calcium aluminum telluride CaAl₂Te₄ (P4/nbm)
functional: HISS+SOC
calculated smallest valence-to-conduction band gap at the same k-point: 2.127 eV

rutile GeO₂
functional: GW (G₀W₀@HSE06)
calculated smallest valence-to-conduction band gap at the same k-point: 4.756 eV
experiment: band gap 4.68 eV (rutile, 10 K, optical absorption)

lead zinc telluride PbZn₄Te₅ (Imm2)
functional: mBJ
calculated smallest valence-to-conduction band gap at the same k-point: 2.188 eV

ordered Cs₁.₅Li₁.₅As (R-3m)
functional: evGW@r2SCAN
calculated smallest valence-to-conduction band gap at the same k-point: 2.806 eV

Y₂CN₂O₂ (P6₃/mmc), +1.5% uniaxial strain along [0001]
functional: HSE06
calculated smallest valence-to-conduction band gap at the same k-point: 5.172 eV

ordered Ga₀.₅Al₀.₅N (P3m1), -2.4% biaxial strain in the (10-10) plane
functional: WC
calculated smallest valence-to-conduction band gap at the same k-point: 3.091 eV

hafnium sulfide HfS₂ (Pnma)
functional: TASK
calculated smallest valence-to-conduction band gap at the same k-point: 1.272 eV

RbK3Zn2As2H2 (Pm), -1.2% uniaxial strain along [001]
functional: r2SCAN
calculated smallest valence-to-conduction band gap at the same k-point: 2.135 eV